SevenNet-l3i5 (machine-learned potential) gives FeCoTe₂ [Imm2] a ΔEf of -0.02 eV/atom. r2SCAN meta-GGA predicts that a Te_Se center in cubic CoSe₂ (x_Te = 12.5%) has an electronic DOS in a window of about ±0.4 eV centered on the Fermi energy of 0.323 states/eV per atom, a spin polarization P close to the Fermi level of 74.87 %, a net spin magnetization integrated over the cell of 3.826 Bohr magnetons and a maximum site-projected spin moment of 1.241 Bohr magnetons. DFT (PBEsol) predicts that cubic SrHfO₃ has a cell volume per atom of 13.7 Å³/atom. DFT (PBE) gives CsCl-type RuAl (110) (t_film = 8.5 Å) a work function Φ of 4.68 eV. DFT-LDA predicts that a V_Te⁰ center (site 6 of 7) in GeBiSb₃Te₇ [P3m1] (36-atom simulation cell) has a calculated max. energy gap near EF of 0.214 eV and a calculated gap between the highest occupied and lowest unoccupied levels of 0.214 eV. LDA (VWN) gives TiSi [Cmmm] an electronic DOS in a window of about ±0.2 eV centered on the Fermi energy of 0.597 states/eV per atom and a mean Fermi speed of 4.256 10⁵ m/s. DFT-LDA predicts that TiCu₂ (001) [Cmcm] (t_film = 6.5 Å) has a surface energy of 2.00 J/m². r2SCAN+D3(BJ)-ATM gives a V_Hg⁰ center (site 5 of 6) in Hg₆Se₅Te [P3m1] (36-atom simulation cell) (remark: doubtful) a net spin magnetization integrated over the cell of 0.302 Bohr magnetons and a maximum site-projected spin moment of 0.032 Bohr magnetons. r2SCAN meta-GGA gives a sheet of ScSbSe2Te [R3m] (1 layer) (remark: doubtful) an electron affinity χ of 5.09 eV. PBE+D4 predicts that an atomically thin sheet of In₂Te₃ [R3̄m] (layer number N = 1) has a cleavage energy Ecl of 0.53 J/m². MACE-MPA-0 (machine-learned potential) gives Hf₃Co₃Ge₂Si [P6̄] an elastic constant C44 of 128.9 GPa and a maximum zone-centre vibrational frequency of the computational cell of 374.7 cm^-1. HSE06@PBE predicts that Mg₂HgSeTe₂ [I4̄m2] (ε_biaxial = +2.4%, strain plane (001) in the ordered-cell basis) has a calculated max. energy gap near EF of 1.631 eV and a calculated gap between the highest occupied and lowest unoccupied levels of 1.631 eV. MACE-MPA-0 (machine-learned potential) gives a V_C⁰ center (next to 6 Hf) in Hf₃WC₄ [R3̄m] (32-atom supercell, referenced to the pure elements) a formation energy of 1.34 eV. MACE-MPA-0 (machine-learned potential) gives MnRuP2 [Pmc21] a ΔEf of -0.63 eV/atom. DFT-LDA predicts that a Nᵢ⁰ center in Ni₂Al₅ [P6₃/mmc] (28-site supercell, μ_Ni at the Ni-rich limit) (remark: doubtful: it includes the strain energy of another functional's geometry) has a formation energy of -1.01 eV. SCAN predicts that a P_Si center (site 2 of 4) in Si clathrate VIII (x_P = 2.17%) has a calculated max. energy gap near EF of 1.445 eV and a calculated gap between the highest occupied and lowest unoccupied levels of 0.000 eV. Experimentally, undoped Si (crystalline, Fd-3m) has a band gap of 1.1 eV. PBEsol+D3(BJ) gives a V_Ga⁰ center in ZnGaPS [R3m] (28-atom supercell, referenced to the pure elements) (remark: doubtful: it includes the strain energy of another functional's geometry) a formation energy of 4.96 eV. DFT-LDA gives CaNi₂Si (101̄0) [P6₃/mmc] (t_film = 6.8 Å) a calculated Eg of 0.00 eV. DFT (PBE) predicts that an Ag_Mg center (site 1 of 2) in Mg₃Zn₂O₅ [R3̄m] (1 out of 12) has a net spin magnetization integrated over the cell of 1.001 Bohr magnetons and a maximum site-projected spin moment of 0.360 Bohr magnetons. HSE06@PBE predicts that a Ba_Cs center in CsI₃ [Pnma] (x_Ba = 25%) has a calculated max. energy gap near EF of 2.069 eV, a calculated gap between the highest occupied and lowest unoccupied levels of 1.300 eV, a net spin magnetization integrated over the cell of 1 Bohr magnetons and a maximum site-projected spin moment of 0.261 Bohr magnetons. Experimentally, undoped CsI3 (Pnma) has a band gap of 1.79 eV (single crystal). DFT (PBEsol) predicts that a V_Ge⁰ center (site 2 of 7) in Ge₇Si [Pmn2₁] (32-site supercell, μ_Ge at the Ge-rich limit) (remark: doubtful) has a formation energy of 2.59 eV. BLYP gives CuSn₄ [Ccce] an electronic DOS in a window of about ±0.4 eV centered on the Fermi energy of 0.494 states/eV per atom. PET-OMAD-S (machine-learned potential) gives a Ru_Ti⁰ center in TiNbRu₂ [P4/mmm] (32-atom supercell, referenced to the pure elements) a formation energy of 2.60 eV. DFT (PBEsol) predicts that the (010) surface of Ga [Cmce] (19.1 Å film) has a surface energy of 1.03 J/m². Experiment gives Ga (Cmce) a mean surface energy of 0.77 J/m² (293 K). PBE+D3(BJ) gives a sheet of InGaSe2 [R3m] (2 layers) a calculated minimum direct energy gap of 1.140 eV. r2SCAN meta-GGA gives a Liᵢ⁰ center in 3R graphite (C) (in-plane strain: -0.75% biaxial, plane: (0001), cell size: 32 atoms, μi = μi(pure element)) (remark: doubtful: it includes the strain energy of another functional's geometry) a formation energy of 0.08 eV. DFT-LDA gives an atomically thin sheet of BiSbSTe₂ (remark: doubtful) an electron affinity χ of 4.29 eV. DFT (PBEsol) gives a S_N center in gamma-Ge₃N₄ [Fd3̄m] (1 out of 16) a length of lattice vector a of 8.366 angstrom, an average distance from the dopant site to its 4 nearest neighbors of 2.316 angstrom and a relative change in mean atomic volume of 4.934 %. RPBE predicts that the (10-10) surface of GaAl [R-3m] (10.0 Å film) has a work function Φ of 3.85 eV. DFT (PBE) gives B31 NiSi a length of lattice vector a of 5.146 angstrom, a cell length b of 3.387 angstrom, a length of lattice vector c of 5.607 angstrom, a mass density of 5.898 g/cm^3, an average nearest-neighbor distance of 2.287 angstrom and a minimum distance between any two atoms of 2.287 angstrom. Experiment gives it a = 5.182, b = 3.334, c = 5.619 Å (powder X-ray diffraction, on the paper's own axes) and a density of 5.86 g/cm³ (B31 (MnP type)). PBE+D3(BJ) gives Mg₃ZnO₄ (110) [P4/mmm] (t_film = 8.5 Å) (remark: doubtful: it includes the strain energy of another functional's geometry) a surface energy of 1.28 J/m². DFT (PBE) predicts that CaCo₂As₂ (101) [I4/mmm] (t_film = 3.7 Å) has a work function Φ of 4.49 eV.